Computed values

DFT-PBEsol predicts that Sc6InN7 in R-3m (+2% biaxial strain in the (0001) plane) has an atomic volume of 12 Å³/atom.

DFT-PBEsol predicts that ordered Ge1.5Si1.5N4 in P-6 has an atomic volume of 11 Å³/atom.

r²SCAN+D3(BJ) gives ordered Hf0.25Zr0.75O2 in P-42m an atomic volume of 11 Å³/atom.

GFN1-xTB (tight binding) predicts that ordered Si0.5Ge0.5 in P-3m1 (+4.5% biaxial strain in the (0001) plane) has an atomic volume of 25 Å³/atom.

DFT-PBE predicts that NiCu in Cmmm has an atomic volume of 11 Å³/atom.

PBE+D3(BJ) predicts that NiPS3 in C2/m (remark: not the ground state) has an atomic volume of 18 Å³/atom.

DFT-PBEsol gives CaCd2 intermetallic in Imma an atomic volume of 25 Å³/atom.

DFT-PBEsol gives L12 Fe3Pt (-1.2% biaxial strain in the (001) plane) an atomic volume of 12 Å³/atom. Measurements on unstrained Fe3Pt (Pm-3m) find a volume of 12.97 Å³/atom (diffraction).